Simulation summary

Crystal	Symmetry	System	measured	Functional	Calculated band gap [eV]
HfTiInGa	P4mm	-	-	r2SCAN	0.00
Ga2PAs	Cm	-	Ga2PAs (alloy, F-43m): band gap = 2.0 eV (300 K)	AM05	0.97
AgAl2CuSe2Te2	C2, #5	-	-	HSE06	1.95
MoWN4	P-6m2	2 + 2 superlattice	-	PBEsol	1.07
TiCoPtAl	Pmma	-	-	PBEsol	0.00
O4PdPtZn2	R-3m, #166	2/2 SL	-	LDA	0.00
Fe4KRbSe4	P4/mmm, #123	1/1 SL	-	r2SCAN	0.00
Al3Hf4In3Os2	P-6m2, #187	1/1 SL	-	HSE06	0.00
Br2Cl2Li2Mn	Cmmm, #65	1/1 SL	-	PBEsol+SOC	1.56
cubic perovskite CaNbO3	-	-	-	LDA	0.00
CoNiSc2Zn2	Pmma, #51	1/1 SL	-	PBEsol	0.00
GaIr2W	P4/mmm, #123	-	-	WC	0.00